{"formula": "CuNi6Pt", "sg": "P4/mmm", "xc": "OFR2", "net spin moment [μB/atom]": 0.49}
{"formula": "MnScGe", "sg": "P4/nmm", "xc": "r²SCAN", "net spin moment [μB/atom]": 1.25}
{"formula": "Ni2SiO4 spinel", "xc": "revM06", "net spin moment [μB/atom]": 0.57}
{"formula": "Ir8Mn", "sg": "I4/mmm", "xc": "PBEsol", "net spin moment [μB/atom]": 0.13}
{"formula": "AuCoCl3", "sg": "Cmc21", "xc": "r2SCAN+D3(BJ)", "net spin moment [μB/atom]": 0.60}
{"formula": "GaMn2S4", "sg": "Fd-3m", "xc": "r²SCAN", "remark": "not the ground state", "net spin moment [μB/atom]": 1.28}
{"formula": "SnCo2Ni5", "sg": "I4/mmm", "case": "pressurized to 10 GPa", "xc": "SCAN+rVV10", "net spin moment [μB/atom]": 0.73}
{"formula": "IrSr2O4", "sg": "P2/m", "xc": "vdW-DF-cx", "net spin moment [μB/atom]": 0.13, "measured": "IrSr2O4 (I41/acd): saturation moment per atom 0.0071 μB (polycrystal, 5 K, weak ferromagnet, value at 70 kOe, magnetometry)"}
{"formula": "Fe2Np", "sg": "Fd-3m", "xc": "PBEsol+SOC", "remark": "doubtful", "net spin moment [μB/atom]": 0.00, "measured": "saturation moment per atom 1.127 μB (polycrystal, magnetization)"}
{"formula": "SnCuF6", "sg": "I4/m", "xc": "optB88-vdW", "net spin moment [μB/atom]": 0.12}
{"formula": "Sr2VGeO6", "sg": "Fm-3m", "case": "+2.25% shear strain between [001] and [110]", "xc": "r²SCAN", "net spin moment [μB/atom]": 0.10}
{"formula": "SnMn3N", "sg": "Cmcm", "xc": "HSE06", "remark": "doubtful: it relaxed to a cell whose proportions differ from the given one's by over 8%", "net spin moment [μB/atom]": 2.56, "measured": "SnMn3N (perovskite, Pm-3m): saturation moment per atom 0.396 μB (ferromagnetic, per Mn atom)"}
{"formula": "Ni2Co4Ir", "sg": "R3m", "case": "-3% (0001) biaxial strain", "xc": "PBEsol", "net spin moment [μB/atom]": 1.10}
{"formula": "Rh6FeTa", "sg": "P4/mmm", "xc": "PBEsol", "net spin moment [μB/atom]": 0.45}
{"formula": "full-Heusler GaCo2Zr", "sg": "Fm-3m", "xc": "PBEsol+SOC", "net spin moment [μB/atom]": 0.25}
{"formula": "MoRb4S4", "sg": "P-43m", "xc": "r²SCAN", "net spin moment [μB/atom]": 0.22}